Computed values

CaS$_2$C$_2$O$_6$F$_6$ [R$\bar{3}$] by rev-vdW-DF2 -> volume 14.8 Å³/atom
Ti$_4$Zr$_4$CN [C2/m] by HSE12s -> theoretical VBM–CBM gap 0.00 eV
BaAgSn$_6$ [P4/mmm] by PET-OMAD-S (machine-learned potential) -> formation energy per atom -0.22 eV/atom
6H-carborundum, relaxed from P63mc by non-SCC DFTB (tight binding) -> volume 10.5 Å³/atom [lab value: volume 10.36 Å³/atom (6-layer polytype, diffraction)]
Pb$_3$Sb$_2$O$_8$ [C2/m], under biaxial strain of -1.5% in the (001) plane by HSE06 -> theoretical minimum direct band gap 3.373 eV
C$_3$H$_{12}$AlN [R3m] by HISS -> theoretical minimum direct band gap 7.401 eV
C$_{12}$H$_{16}$CdN$_2$O$_8$ [C2/m] by r2SCAN+D3(BJ) (remark: doubtful) -> directionally averaged hole effective mass (harmonic mean) 4.333 m_e
W$_3$Se$_4$STe [Cm], P = 2 GPa by GFN1-xTB (tight binding) -> volume 18.0 Å³/atom
NaBaAgHfS4 [I-4] by WC -> formation energy per atom -1.34 eV/atom
Ba$_2$ZnS$_3$ [Pnma], ε$_{biax}$ = +1.6% in the (001) plane, all other strains zero by optB88-vdW -> directionally averaged hole effective mass (harmonic mean) 0.705 m_e
RbLiPtF$_6$ [P312] by HSE06 -> theoretical VBM–CBM gap 5.04 eV
ordered Sc$_{0.75}$Al$_{0.25}$N [R$\bar{3}$m] by SevenNet-0 (machine-learned potential) -> volume 10.7 Å³/atom
ZrCo$_6$Si$_6$ [P6/mmm], applied [1$\bar{1}$00]–[0001] shear of +2.25% by MACE-MPA-0 (machine-learned potential) -> strain-induced change in total energy 1.723 meV atom⁻¹, shear component of the stress tensor 2.039 GPa
InSbSe$_2$ [R3m] by r2SCAN+rVV10 -> ρ 5.847 g cm⁻³, avg. NN distance r$_{NN}$ 2.898 Å, length of lattice vector a 4.066 Å, unit-cell edge length c 23.48 Å, first-shell ⟨d⟩ at the Se site 2.924 Å
USi3 [Pm-3m], +1% biaxial strain in the (001) plane by r2SCAN+rVV10 -> volume 16.2 Å³/atom [lab value: unstrained USi3 (Pm-3m): volume 16.44 Å³/atom (diffraction)]
Ag$_3$In$_2$ [P$\bar{3}$m1] by RPA@PBEsol (remark: doubtful: it includes the strain energy of another functional's geometry) -> formation energy per atom 0.00 eV/atom